Calculated properties

crystal, symmetry, system, method, remark, result, measured
Mg2AlGaTe2Se3, C2/m, -, r²SCAN+D3(BJ), -, mean atomic volume 25.3 Å3/atom, -
Li2TeS3, P21/c, "(001) surface, 7.7 Å film", DFT-PBEsol, -, calculated band gap Eg 1.19 eV, "bulk Li2TeS3 (P21/c): optical gap 1.95 eV (at an unstated temperature, from the optical absorption spectrum)"
hexagonal Ir6MoV, P-6m2, -, DFT-r2SCAN, -, density of states N(E) averaged over approximately EF ± 0.4 eV 0.515 states/eV per atom, -
orthorhombic dicalcium manganate, Pbam, "(010)-oriented surface, 13.9 Å film", TASK, -, net magnetic moment μ 0.43 μB per atom, -
monoclinic AlFrPo2, C2/c, "(100)-oriented surface, 11.2 Å film", DFT-HSE06, -, nearest-neighbor distance averaged over all atoms 3.005 Å; vertical distance between the film's topmost and bottommost nuclei 10.75 Å; minimum atomic pair distance r_min 2.691 Å, -
monoclinic AlInTe3, Cc, "(010)-oriented surface, 6.4 Å film", DFT-r2SCAN, -, surface energy γ 0.32 J/m^2, -
trigonal Cl6LiRb2Ti, P-3m1, "(10-10)-oriented surface, 12.1 Å film", DFT-HSE06, -, largest atomic spin magnetic moment 0.861 μ_B, -
tetragonal CaMg2Pd9, P4/mmm, "Pt incorporated on the Pd sublattice (site 3 of 4), 1 in 18", mBEEF, -, density of states N(E) averaged over approximately EF ± 0.4 eV 0.781 states/eV per atom, -
LaYAgCu, P4mm, "(110) surface, 5.0 Å film", HISS, -, density of states N(E) averaged over approximately EF ± 0.2 eV 0.887 states/eV per atom, -
tetragonal Cu8Fe, I4/mmm, -, PBEsol+DMFT, not the ground state, largest long-lived d-shell local moment in the paramagnetic state 2.415 μ_B; highest instantaneous on-site magnetic moment of the d electrons 2.611 μ_B, -
MoPt5, P-62m, "(10-10) surface, 16.6 Å film", PET-OMat-S (machine-learned potential), -, surface energy γ 1.85 J/m^2, -
hexagonal NiSiZr, P63mc, "(11-20)-oriented surface, 8.0 Å film", HSE12s, -, density of states N(E) averaged over approximately EF ± 0.2 eV 0.354 states/eV per atom, -